Computed values

Task: estimate the rVV10 result for C10H8BI2N2 (space group P-1).
Answer: Hill shear modulus 4.93 GPa, aggregate Young's modulus Y (VRH) 13.11 GPa and Poisson's ratio (Hill) 0.330

Q: What does r2SCAN give for CdAuF$_5$ (space group P$\bar{1}$) (ε$_{biax}$ = -1.5% in the (001) plane)?
A: The volume per atom is 15.8 Å³ per atom.

Task: estimate the SCAN+rVV10 result for C$_{14}$H$_{12}$N$_2$S$_4$ (space group P$\bar{1}$).
Answer: volume per atom 10.7 Å³ per atom

Q: What does SevenNet-l3i5 (machine-learned potential) give for Cu2Ni3Sn2 (space group C2/m) (at 9 GPa)?
A: The volume per atom is 14.9 Å³ per atom.

Task: estimate the SevenNet-l3i5 (machine-learned potential) result for Ir$_3$Au$_5$ (space group P4/mmm).
Answer: volume per atom 16.8 Å³ per atom

Task: estimate the SevenNet-l3i5 (machine-learned potential) result for Cu$_2$SnTe$_3$ (space group Imm2) (ε$_{biax}$ = +1.5% in the (010) plane).
Answer: elastic strain energy 2.766 meV/atom and mean biaxial stress (tension positive) 1.003 GPa

Task: estimate the LDA result for WCo$_3$ (space group P4/mmm).
Answer: total magnetic moment per atom 0.81 Bohr magnetons per atom

Q: What does r2SCAN give for Ti$_2$HfMoC$_4$ (space group C2/m) (ε$_{biax}$ = -0.75% in the (001) plane)?
A: The a is 10.25 Å, the cell length b is 3.097 Å, the lattice parameter c is 5.421 Å, the ρ is 8.197 g cm⁻³, the mean nearest-neighbour (NN) spacing is 2.171 Å and the shortest Mo nearest-neighbour distance is 2.193 Å.

Task: estimate the PBEsol result for Ta3Ru4Ti (space group I4/mmm).
Answer: bulk modulus B$_0$ 265 GPa

Experimentally, SrRuO3 (orthorhombic distorted perovskite (GdFeO3 type), Pnma) has a saturation moment per atom of 0.28 μB (high-field magnetization).
Task: estimate the HSE06 result for tetragonal SRO (space group I4/mcm).
Answer: total magnetic moment per atom 0.40 Bohr magnetons per atom

Task: estimate the PET-OMat-S (machine-learned potential) result for La2CoSiGe (space group Cm).
Answer: volume per atom 22.8 Å³ per atom

Q: What does r2SCAN+rVV10 give for Ge$_3$Bi$_2$Se$_6$ (space group R3m) (pressurized to 0.5 GPa)?
A: The relative volume change is -1.575 %.

Task: estimate the TM result for Cr$_2$FeN (space group P6$_3$/mmc).
Answer: electronic density of states near the Fermi level (within about 0.2 eV) 0.980 states/eV per atom

Task: estimate the PBEsol result for Pd$_{12}$In$_3$Sn (space group P4/mmm).
Answer: lowest ω$_{opt}$(Γ) (< 0 if imaginary) 51.33 cm-1

Task: estimate the SevenNet-l3i5 (machine-learned potential) result for MnCo$_7$ (space group Fm$\bar{3}$m) (+2% biaxial strain in (001), no Poisson relaxation).
Answer: elastic strain energy 6.701 meV/atom and mean biaxial stress (tension positive) 4.679 GPa

Q: What does WC give for LiSr$_2$AgP$_2$ (space group Amm2)?
A: The m$_e$* is 0.34 m0.

Q: What does HSE06+D3(BJ) give for C$_2$H$_4$N$_2$S$_2$ (space group P2$_1$/c) (pressurized to 3 GPa)?
A: The calculated band gap is 3.18 eV.

Task: estimate the PBEsol result for TiWO$_5$ (space group Amm2) (ε$_{biax}$ = -2% in the (010) plane).
Answer: volume per atom 12.6 Å³ per atom

Task: estimate the rev-vdW-DF2 result for dolomite CaMgC$_2$O$_6$ (space group R$\bar{3}$) ([11$\bar{2}$0] axis strained uniaxially by -0.8%).
Answer: elastic strain energy 0.313 meV/atom and longitudinal stress in uniaxial tension (+) or compression (−) -1.291 GPa

Q: What does MACE-MPA-0 (machine-learned potential) give for Nb$_3$Ru$_5$Ir$_4$ (space group Pmmm)?
A: The volume per atom is 15.2 Å³ per atom.

Task: estimate the vdW-DF-C09 result for CaCuCl$_6$ (space group R$\bar{3}$) (remark: doubtful: the average over energy may be far from the value at the Fermi level itself, and can even change the other way).
Answer: electronic density of states near the Fermi level (within about 0.2 eV) 1.135 states/eV per atom

Q: What does TM give for MgAg$_2$TeSe$_4$ (space group Imma) (ε$_{biax}$ = +1% in the (010) plane)?
A: The calculated band gap is 0.00 eV.

Task: estimate the r2SCAN result for Hf$_2$FePtSb$_2$ (space group I$\bar{4}$2d) (ε$_{biax}$ = -1.2% in the (001) plane).
Answer: m$_h$* (harmonic average over directions) 1.231 m0, elastic strain energy 5.218 meV/atom and mean biaxial stress (tension positive) -3.564 GPa

Task: estimate the LDA result for HgMg2Zn2SeTe4 (space group Cm).
Answer: calculated band gap 0.36 eV